DFT results

1. FeTe [P63/mmc]: MACE-MPA-0 (machine-learned potential) (remark: without LO-TO splitting) highest Γ-point phonon frequency 204 cm-1
2. monoclinic PbGe2Te3 [Cm, monoclinic], (001) plane strained biaxially by -1%: GGA-PBEsol (remark: without LO-TO splitting) highest Γ-point phonon frequency 138 cm-1
3. MgZn5Se6 [P3m1], on the lattice of MgZn5S6: r²SCAN (remark: without LO-TO splitting) highest Γ-point phonon frequency 403 cm-1
4. tetragonal CuIn4AlTe8 [P-42m, tetragonal]: HSEsol (remark: without LO-TO splitting) highest Γ-point phonon frequency 323 cm-1
5. cubic Ca2ScRuO6 [Fm-3m, cubic]: r²SCAN (remark: not the ground state; without LO-TO splitting) highest Γ-point phonon frequency 877 cm-1
6. cubic TaNbCr4 [F-43m, cubic], lattice parameters set to HfNbCr4 values: HSE06 (remark: without LO-TO splitting) highest Γ-point phonon frequency 386 cm-1
7. monoclinic ScSbO4 [C2/m, monoclinic]: r²SCAN (remark: without LO-TO splitting) highest Γ-point phonon frequency 863 cm-1
8. rhombohedral Bi3AsSe6 [R3m, rhombohedral], (0001) plane strained biaxially by +2%: rVV10 (remark: without LO-TO splitting) highest Γ-point phonon frequency 182 cm-1
9. hexagonal Mg6PdIn2 [P-62m, hexagonal]: MACE-MPA-0 (machine-learned potential) (remark: without LO-TO splitting) highest Γ-point phonon frequency 217 cm-1
10. B4 MgSe, +0.75% uniaxial strain parallel to [1-100]: PET-OMat-S+D3(BJ) (machine-learned potential) (remark: without LO-TO splitting) highest Γ-point phonon frequency 295 cm-1
11. HfGeSi2O8 [Immm]: GGA-PBEsol (remark: without LO-TO splitting) highest Γ-point phonon frequency 915 cm-1
12. tetragonal BaAu2Si2 [I4/mmm, tetragonal]: PET-MAD-S 1.6 (machine-learned potential) (remark: without LO-TO splitting) highest Γ-point phonon frequency 318 cm-1
13. rhombohedral CoNiGe4 [R-3m, rhombohedral], under 7.5 GPa pressure: MACE-MPA-0 (machine-learned potential) (remark: without LO-TO splitting) highest Γ-point phonon frequency 246 cm-1
14. tetragonal La2RhCuC [P4/mmm, tetragonal]: PET-MAD-S 1.6 (machine-learned potential) (remark: without LO-TO splitting) highest Γ-point phonon frequency 745 cm-1
15. BaCu2GeS3Se [P1]: r2SCAN+D3(BJ) (remark: without LO-TO splitting) highest Γ-point phonon frequency 391 cm-1
16. spinel Mg2GeO4, +3% [001] uniaxial strain, lateral dimensions fixed: r²SCAN (remark: without LO-TO splitting) highest Γ-point phonon frequency 744 cm-1 [observed: unstrained Mg2GeO4 (Fd-3m): highest zone-centre phonon = 777 cm⁻¹ (powder, Raman)]
17. monoclinic Pd2Cl5F3 [Cm, monoclinic]: GGA-PBEsol (remark: without LO-TO splitting) highest Γ-point phonon frequency 607 cm-1
18. 1T-PdSe2 [P-3m1, trigonal], under 20 GPa pressure: r²SCAN (remark: without LO-TO splitting) highest Γ-point phonon frequency 261 cm-1 [observed: PdSe2 (orthorhombic puckered pentagonal layered, Pbca) at ambient pressure: highest zone-centre phonon = 271.5 cm⁻¹ (300 K, Raman)]
19. 4H-Ag [P63/mmc], +2% biaxial strain in the (0001) plane, other dimensions held: optB88-vdW (remark: without LO-TO splitting) highest Γ-point phonon frequency 173 cm-1
20. trigonal Ga4N2AsSb [P3m1, trigonal]: MACE-MPA-0 (machine-learned potential) (remark: without LO-TO splitting) highest Γ-point phonon frequency 499 cm-1
21. orthorhombic BaCaZnTe3 [Cmcm, orthorhombic]: r²SCAN (remark: without LO-TO splitting) highest Γ-point phonon frequency 203 cm-1
22. cubic CaLaPdGa [F-43m, cubic]: HSE06 (remark: without LO-TO splitting) highest Γ-point phonon frequency 178 cm-1
23. InAlB2As4 [Pmm2]: r²SCAN (remark: without LO-TO splitting) highest Γ-point phonon frequency 595 cm-1
24. hexagonal Co4PtNi [P6/mmm, hexagonal], under 3 GPa pressure: GGA-PBEsol (remark: without LO-TO splitting) highest Γ-point phonon frequency 302 cm-1
25. HgZnSSe [P3m1], +1% biaxial strain in the (0001) plane: GGA-PBEsol (remark: without LO-TO splitting) highest Γ-point phonon frequency 269 cm-1
26. theta-TaN [P-6m2], -0.75% biaxial strain in the (10-10) plane: HSE06 (remark: without LO-TO splitting) highest Γ-point phonon frequency 588 cm-1
27. rock-salt ZnS [Fm-3m, cubic]: HISS (remark: without LO-TO splitting) highest Γ-point phonon frequency 42 cm-1 [observed: ZnS (F-43m): highest zone-centre phonon = 276.9 cm⁻¹ (inelastic neutron scattering at room temperature)]
28. Pb2MgSSe2 [Imm2]: SevenNet-l3i5 (machine-learned potential) (remark: without LO-TO splitting) highest Γ-point phonon frequency 211 cm-1
29. Mg2SeTe [R-3m], +1% uniaxial strain along [1-100]: PET-OMat-S (machine-learned potential) (remark: without LO-TO splitting) highest Γ-point phonon frequency 293 cm-1
30. orthorhombic ZrIrCu [Cmcm, orthorhombic]: optB88-vdW (remark: without LO-TO splitting) highest Γ-point phonon frequency 230 cm-1
31. triclinic MgZnI3Br [P1, triclinic]: rVV10 (remark: without LO-TO splitting) highest Γ-point phonon frequency 292 cm-1
32. tetragonal In5P2Bi3 [I-4m2, tetragonal]: r²SCAN (remark: without LO-TO splitting) highest Γ-point phonon frequency 277 cm-1